Formula	Space group	Case	Theory	Remark	Result	expt.
Al1 V1	P-6m2, No. 187	+4.5% biaxial strain in the (0001) plane	DFT-PBEsol	-	a-axis lattice constant 2.855 Å; unit-cell edge length c 4.290 Å; volumetric mass density 4.274 g/cc; mean NN distance 2.705 Å; shortest Al nearest-neighbour distance 2.705 Å; maximum distance from Al to its first-shell neighbors 2.855 Å	-
ilmenite magnesium metastannate	-	-1.5% biaxial strain in the (0001) plane, other dimensions held	WC	-	m_h* (harmonic average over directions) 1.855 m0; energy difference ΔE with respect to the unstrained lattice 6.641 meV per atom; average in-plane stress (tensile positive) -6.363 GPa	-
Ge1 O8 Sn3	P2, No. 3	+2% uniaxial strain along [010]	HSE06@PBE	-	computed band gap 2.95 eV	-
HfMoS4	P-6m2	-	DFT (LDA)	doubtful	density of states within about 0.2 eV of the Fermi energy 0.148 states/eV per atom	-
Au2 Cu1 Pd3 Sn6	P-3m1, No. 164	-	DFT-PBE	-	density of states within about 0.4 eV of the Fermi energy 0.403 states/eV per atom	-
rock-salt indium monoselenide	-	-	DFT (LDA)	-	K_0 65 GPa	bulk modulus 51.2 GPa (rock-salt, high-pressure phase, equation of state extrapolated to zero pressure, powder XRD)
O8 Ru3 Ti1	Immm, No. 71	+1.6% biaxial strain in the (001) plane	PET-OMat-S (machine-learned potential)	-	V/N 11.0 Å3/atom	-
CsFeTe2	C2/c	-	DFT-PBE	-	largest local spin magnetic moment μ_spin 2.958 Bohr magnetons; m_h* (harmonic average over directions) 0.907 m0	-
Co6 Nb1 Ta1	P4/mmm, No. 123	+1.2% biaxial strain in the (100) plane	DFT (LDA)	-	V/N 11.3 Å3/atom	-
2H-gallium antimonide	-	at 0.5 GPa	DFT-PBE	doubtful	G_Hill 25.96 GPa; isotropic Young's modulus in the Voigt–Reuss–Hill (VRH) scheme 65.87 GPa; c11 83.52 GPa; c12 37.27 GPa; c13 19.89 GPa; c33 105.8 GPa	GaSb (F-43m) at ambient pressure: shear modulus 34.2 GPa (isotropic average of measured elastic constants), Young's modulus 85 GPa (polycrystal, 298 K)
Ca1 O6 Pb1 Ti2	P4/mmm, No. 123	at 4.5 GPa	DFT-PBE	-	V/N 11.8 Å3/atom	-
Sb2Fe2P3Cl3	Pmm2	-	DFT-PBEsol	-	net magnetization 0.44 μB per atom	-
CsInI2	P-3m1	-	HSE06@PBE	-	computed band gap 2.99 eV	-
B4 Co3 Ni5	Amm2, No. 38	-3% biaxial strain in the (001) plane, other dimensions held	DFT-PBEsol	-	net magnetization 0.12 μB per atom	-
Mo1 W1	Cmmm, No. 65	+4.5% biaxial strain in the (010) plane, other dimensions held	DFT (LDA)	-	wavenumber of the lowest-lying optical phonon at the Brillouin zone centre (negative if imaginary) 100.0 cm-1	-
HfZrN	Pm	-	DFT (r2SCAN)	-	computed band gap 0.00 eV	-
Al1 Ga3 N4	Cc, No. 9	-	DFT-PBE	doubtful: it includes the strain energy of another functional's geometry	ΔE relative to the Cm ordered structure (42% unlike pairs) -1.163 meV per atom	-
Al1 B1 N2	Cm, No. 8	-1% biaxial strain in the (001) plane	PW91	-	V/N 8.7 Å3/atom	-
Ga1 N2 Sc1	R-3m, No. 166	-	DFT (r2SCAN)	-	V/N 10.4 Å3/atom	-
Nb1 O8 Ti3	C222, No. 21	-	DFT-PBE	-	maximum distance from O to its first-shell neighbors 2.022 Å	-
Be5 Pd1	F-43m, No. 216	-0.5% biaxial strain in the (110) plane	DFT-PBE	-	V/N 8.9 Å3/atom	-
C2 Ge1 Si3	P3m1, No. 156	at 20 GPa	DFT-PBEsol	-	V/N 11.6 Å3/atom	-
indium(I) bromide	Cmcm, No. 63	-	DFT (LDA)	-	V/N 28.4 Å3/atom	volume 32.67 Å³/atom (diffraction)
Cu2 Ga1 In1 O4	P-3m1, No. 164	-2% uniaxial strain along [0001]	DFT-PBEsol	-	a-axis lattice constant 3.165 Å; unit-cell edge length c 11.31 Å; volumetric mass density 6.358 g/cc; mean NN distance 1.882 Å; shortest In nearest-neighbour distance 2.139 Å; maximum distance from In to its first-shell neighbors 2.139 Å	-
orthorhombic Ag3Sn	-	+0.75% uniaxial strain along [100]	DFT-PBE	-	V/N 19.5 Å3/atom	unstrained Ag3Sn (Pmmn): volume 18.49 Å³/atom (diffraction)
Ga2 N1 P1	Ima2, No. 46	Ima2 order	SCAN	doubtful: it includes the strain energy of another functional's geometry	energy relative to the ordered P-4m2 structure 18.81 meV per atom	-
Ga2 In1 Lu1 O6	R3, No. 146	+0.8% biaxial strain in the (0001) plane	PBEsol+D3	-	average electron effective mass 0.25 m0	-
Ge2PBr	-	sheet	DFT-PBE	-	valence band maximum below the vacuum level 5.50 eV	-
Ba1 Bi2 Mg2	P-3m1, No. 164	+1.2% uniaxial strain along [0001]	PET-OMat-S (machine-learned potential)	-	energy difference ΔE with respect to the unstrained lattice 0.677 meV per atom; stress along the uniaxial loading direction (positive for tension) 0.525 GPa	-
GaBNAs	P-6m2	on the lattice of GaBNP	HSE03	-	computed band gap 0.29 eV	-
HfTaB2	P4/mmm	-	DFT-PBEsol	-	V/N 12.7 Å3/atom	-
Mg1 O2 Zn1	R-3m, No. 166	-	GW (G₀W₀@PBE)	-	computed band gap 4.53 eV	Mg0.5Zn0.5O (alloy): band gap 4.5 eV (film)